* rhombohedral SbI3: PBE+D3(BJ) enthalpy of formation -0.7 eV per atom [experiment: formation enthalpy -100.4 kJ/mol (298 K)]
* In3Ga3S3TeSe2, free-standing 2D crystal: PET-OMAD-S (machine-learned potential) enthalpy of formation -0.5 eV per atom
* SnPt2Se6 (C2/m, #12): PET-OMAD-S (machine-learned potential) (remark: doubtful: it includes the strain energy of another functional's geometry) enthalpy of formation -0.4 eV per atom
* Pb5Se3Te2 (C2/m): PBE (remark: doubtful: it includes the strain energy of another functional's geometry) enthalpy of formation -0.5 eV per atom